Computed values

According to r²SCAN+rVV10, triclinic C7H4CuN4O3 (P-1) has a copper site moment of 0.72 μ_B.
According to r2SCAN, orthorhombic Ta4FeC2 (Cmcm) has an iron site moment of 1.67 μ_B.
At the r2SCAN level, rhombohedral Ca3ScNi8 (R3m) shows a scandium site moment of -0.06 μ_B.
At the r2SCAN level, TaFe2Pd8 (C2/m) shows a tantalum site moment of -0.15 μ_B and an iron site moment of 3.46 μ_B.
According to r2SCAN, K3Zn2PtO6 (C2/m) has a platinum site moment of 0.27 μ_B.
At the r²SCAN+rVV10 level, cubic Fr2NaGdI6 (Fm-3m) shows a gadolinium site moment of 7.00 μ_B.
According to r2SCAN, orthorhombic Rh3CuZn2 (Cmmm) has a copper site moment of 0.11 μ_B.
At the r2SCAN level, orthorhombic CrSn2Se4 (Pbam) shows a chromium site moment of 2.89 μ_B.
According to r2SCAN, rhombohedral Sc4Ni2Pd (R-3m) has a nickel site moment of 0.12 μ_B.
At the r2SCAN level, Rb3Sr(BO3)2 (P-3m1) shows an oxygen site moment of 0.11 μ_B.
At the r2SCAN level, tetragonal Rb2AgF4 (I4/mmm) shows a silver site moment of 0.56 μ_B.
At the r2SCAN level, orthorhombic Mn2Co3Zn3 (Pmmm) shows a manganese site moment of 3.48 μ_B.
At the r2SCAN level, tetragonal ScTiFe2 (P4/mmm) shows a scandium site moment of -0.47 μ_B, a titanium site moment of -0.92 μ_B and an iron site moment of 2.42 μ_B.
According to r²SCAN+rVV10, triclinic C28H24CoN18 (P-1) has a cobalt site moment of 2.59 μ_B.
According to r2SCAN, orthorhombic NiPt3 (Pmm2) has a nickel site moment of 1.13 μ_B.
According to r²SCAN+rVV10, triclinic C18H34MnN4O14 (P-1) has a manganese site moment of 4.18 μ_B.
At the r²SCAN+rVV10 level, cubic Fr2RbAmCl6 (Fm-3m) shows an americium site moment of 5.71 μ_B.
According to r²SCAN+rVV10, monoclinic Cs3Ac2NpTe6 (C2/m) has a neptunium site moment of 3.87 μ_B.
At the r²SCAN+rVV10 level, monoclinic Hg3USe2Cl6 (C2/m) shows a uranium site moment of 1.87 μ_B.
At the r2SCAN level, hexagonal La5Pb3C (P6_3/mcm) shows a lead site moment of 0.05 μ_B and a carbon site moment of 0.06 μ_B.
At the r2SCAN level, Ba2CuIO6 (I4/mmm) shows a copper site moment of 0.11 μ_B.
At the r²SCAN+rVV10 level, hexagonal Ce3TiSb5 (P6_3/mcm) shows a cerium site moment of 0.96 μ_B and a titanium site moment of 0.07 μ_B. As measured, Ce3TiSb5 (P63/mcm) has an ordered moment of 2.15 μB (for Ce, the greatest amplitude in two coexisting magnetic phases, at 1.5 K, by neutron diffraction, on a powder).
According to r2SCAN, Ni2Cu7 (P-31m) has a nickel site moment of 0.11 μ_B.
According to r²SCAN+U, Sr2YMoO6 double perovskite has a molybdenum site moment of 0.54 μ_B.